[DFT-HSE06] TiGe2O6 in C2/c: calculated Eg^dir = 5.20 eV
[HSE06+D3] thorium(IV) nitride (Th3N4) in R-3m, rhombohedral: calculated Eg^dir = 2.80 eV, calculated Eg^SOC = 2.18 eV, crystal density = 10.97 g/cm³, E_hull (compound itself excluded from the hull) = -270 meV/atom; vs experiment: band gap = 1.7 eV, density = 10.5 g/cm³ (α)
[DFT-HSE06] LaMnSbO6 in P312, trigonal: calculated Eg^dir = 4.41 eV, calculated Eg^SOC = 4.33 eV
[DFT-HSE06] Ag2HgSnTeS3 in P1, triclinic: calculated Eg^dir = 0.94 eV
[DFT-HSE06] Rb2KCrCl6 in Fm-3m, cubic: calculated Eg^dir = 4.22 eV, crystal density = 2.62 g/cm³, E_hull (compound itself excluded from the hull) = 19 meV/atom
[HSEsol] TbTiO3F in C2/m, monoclinic (remark: 4f levels left out): calculated Eg^dir = 5.46 eV
[DFT-HSE06] BaSnS2 in P2_1/c, monoclinic: calculated Eg^dir = 2.55 eV; vs experiment: band gap = 2.4 eV (monoclinic)
[DFT-HSE06] Ca4Nb2O9 in P-3c1, trigonal: calculated Eg^dir = 5.68 eV, crystal density = 4.04 g/cm³, E_hull (compound itself excluded from the hull) = -36 meV/atom
[DFT-HSE06] SnO(SO4) in C2/c, monoclinic: calculated Eg^dir = 5.01 eV, crystal density = 4.11 g/cm³, E_hull (compound itself excluded from the hull) = 17 meV/atom
[DFT-HSE06] AgGaTe2 in I-42d: calculated Eg^dir = 1.18 eV; vs experiment: band gap = 1.31 eV (chalcopyrite, 300 K, direct)
[DFT-r2SCAN] Cs2In6Ge3Te14 in P-3m1, trigonal: calculated Eg^dir = 1.12 eV
[DFT-HSE06] Mg2CdO3 in Cmc2_1, orthorhombic: calculated Eg^dir = 3.55 eV, calculated Eg^SOC = 3.41 eV, crystal density = 4.42 g/cm³, E_hull (compound itself excluded from the hull) = 62 meV/atom
[DFT-HSE06] LaRhSbO6 in P312, trigonal: calculated Eg^dir = 1.79 eV
[HSE06+D3] Bi6TeO12 in R-3, rhombohedral: calculated Eg^dir = 3.89 eV, crystal density = 9.11 g/cm³, E_hull (compound itself excluded from the hull) = 0 meV/atom
[DFT-HSE06] C6Te2F12 in P2_1/c, monoclinic: calculated Eg^dir = 3.01 eV
[HSEsol] AsClF2 in Ama2, orthorhombic: calculated Eg^dir = 6.03 eV, calculated Eg^SOC = 6.03 eV, crystal density = 2.42 g/cm³, E_hull (compound itself excluded from the hull) = 26 meV/atom